First-principles data

| formula | space group | case | method | remark | result | experiment |
|---|---|---|---|---|---|---|
| CaTi2Pb2 | P4/nmm | at 4 GPa | PBEsol | - | average DOS within approximately ±0.2 eV of the Fermi level 1.615 states/eV per atom | - |
| Sc2CdS4 (scandium cadmium sulfide) | I-42d | - | PBE | - | mass density 3.680 g/cc; nearest-neighbor distance averaged over all atoms 2.566 angstrom; cell length a 8.871 angstrom; lattice parameter c 7.582 angstrom; average Sc-site bond length (6 nearest neighbors) 2.624 angstrom | - |
| CeP (cerium phosphide) | Fm-3m | - | LDA | - | total magnetic moment per atom 0.47 μB/atom | - |
| NiPdRh4S8 | F-43m | - | PBE | - | mass density 5.798 g/cc; nearest-neighbor distance averaged over all atoms 2.304 angstrom; cell length a 9.846 angstrom; average Pd-site bond length (4 nearest neighbors) 2.334 angstrom | - |
| Li2TiWO6 (lithium titanium tungsten oxide) | R3 | - | PET-OMAD-S (machine-learned potential) | - | arithmetic mean of the Voigt and Reuss shear moduli 68.65 GPa; Hill Young's modulus E_H 172.2 GPa; second-order elastic constant C11 212.7 GPa; second-order elastic constant C12 56.67 GPa; second-order elastic constant C13 69.02 GPa; second-order elastic constant C33 238.9 GPa | - |
| TiTaNbN3 (titanium tantalum niobium nitride) | Imm2 | +1% axial strain in the [010] direction | WC | - | computed bandgap energy 0.00 eV | - |
| ordered Ba0.5Ca0.5HfO3 | P4/mmm | - | PBEsol | - | computed smallest direct gap 3.575 eV | - |
| ordered Zr0.5Ti0.5S1.5Se0.5 | P3m1 | -1% axial strain in the [11-20] direction | rev-vdW-DF2 | - | volume per atom 21.1 Å³ per atom | - |
| rutile-type ZrO2 | P42/mnm | - | r²SCAN | without LO-TO splitting | ω_max(Γ) 778 cm⁻¹ | ZrO2 (monoclinic, P21/c): highest zone-centre phonon = 757 cm⁻¹ (highest Raman-active mode, Raman spectroscopy) |
| reidite (ZrSiO4) | - | - | HSE06@PBE | - | computed smallest direct gap 6.422 eV | - |
| GaAs (gallium arsenide) | R-3m | - | PBEsol | without LO-TO splitting | ω_max(Γ) 273 cm⁻¹ | GaAs (F-43m): highest zone-centre phonon = 267.5 cm⁻¹ (zone-centre TO phonon) |
| ordered Sn0.25Si0.25Ge0.5 | P-4m2 | +3.6% axial strain in the [001] direction | PBE | - | cell length a 4.131 angstrom; lattice parameter c 12.27 angstrom; mass density 4.634 g/cc; nearest-neighbor distance averaged over all atoms 2.548 angstrom; shortest Sn–neighbor distance in the first coordination shell 2.656 angstrom; longest Sn–X distance (X = first-shell neighbor) 2.669 angstrom | - |
| alpha-SnS | Pnma | - | LDA | - | volume per atom 22.8 Å³ per atom | volume = 24.54 Å³/atom (diffraction) |
| NiZnCr3O8 | Cmc21 | - | PBE+U | - | total magnetic moment per atom 0.31 μB/atom | - |
| MoSeTe | P-6m2 | biaxial ε_∥ = +1%, (0001) plane | GW (G0W0@PBE) | doubtful | computed bandgap energy 0.63 eV | - |
| bcc In | - | - | PBEsol | doubtful | E − E(Pm-3m) -81.05 meV per atom | - |
| AuAg4 intermetallic | R-3m | - | PW91 | - | average DOS within approximately ±0.2 eV of the Fermi level 0.271 states/eV per atom | - |
| Sn4Ge3C | P-43m | [111] axis strained by +2.4%, remaining dimensions unchanged | PBEsol | doubtful | average DOS within approximately ±0.2 eV of the Fermi level 0.131 states/eV per atom | - |
| wurtzite ZnSe | P63mc | - | AM05 | - | computed bandgap energy 1.39 eV | band gap = 2.8 eV (wurtzite, 300 K, direct) |
| ordered SnS0.5SeTe0.5 | P3m1 | P = 4 GPa | PBE+D3(BJ) | - | volume per atom 23.7 Å³ per atom | - |
| BiTe (bismuth telluride) | Fm-3m | - | PBEsol | - | average DOS within approximately ±0.2 eV of the Fermi level 0.822 states/eV per atom | - |
| ordered Sn0.5Ge0.5S | Cm | - | GW (G0W0@PBE) | - | computed bandgap energy 0.31 eV | - |
| ZnC2Se2 | Pc | - | PET-OMAD-S (machine-learned potential) | without LO-TO splitting | ω_max(Γ) 963 cm⁻¹ | - |
| MgZn2S3 (magnesium zinc sulfide) | Cc | - | HSE06@PBE | - | computed smallest direct gap 3.875 eV | - |
| FePS3 | C2/m | - | rev-vdW-DF2 | not the ground state | total magnetic moment per atom 0.00 μB/atom | - |
| ordered Sn0.25Si0.75C | P-43m | -1.2% axial strain in the [111] direction | r²SCAN | - | volume per atom 11.5 Å³ per atom | - |
| orthorhombic NiGe | Pnma | +0.8% axial strain in the [100] direction | PBEsol | - | cell length a 5.363 angstrom; unit-cell parameter b 3.423 angstrom; lattice parameter c 5.729 angstrom; mass density 8.293 g/cc; nearest-neighbor distance averaged over all atoms 2.327 angstrom; shortest Ge–neighbor distance in the first coordination shell 2.327 angstrom | NiGe (Pnma): a = 5.4, b = 3.45, c = 5.85 Å (powder, X-ray diffraction, on the paper's own axes) |
| Fe4Pt3Pd | Cmmm | +1% biaxial strain in the (010) plane | RPBE | - | total magnetic moment per atom 1.66 μB/atom | - |
| 2H-CuGaO2 | P63/mmc | biaxial ε_∥ = -1%, (0001) plane | PBE | - | volume per atom 11.3 Å³ per atom | unstrained CuGaO2 (R-3m): volume = 11.32 Å³/atom (diffraction) |
| Ta2O5 (tantalum oxide) | I4/mmm | P = 7.5 GPa | HSE06@PBE | - | computed smallest direct gap 3.605 eV | Ta2O5 (Amm2) at ambient pressure: band gap = 4.0 eV (powder, diffuse reflectance) |
| ScGe2SbTe5 | P3m1 | - | r²SCAN+rVV10 | - | volume per atom 29.0 Å³ per atom | - |
| ordered Zn0.5Cd0.5Cl2 | - | atomically thin sheet | PBEsol | - | VBM depth below vacuum 7.77 eV | - |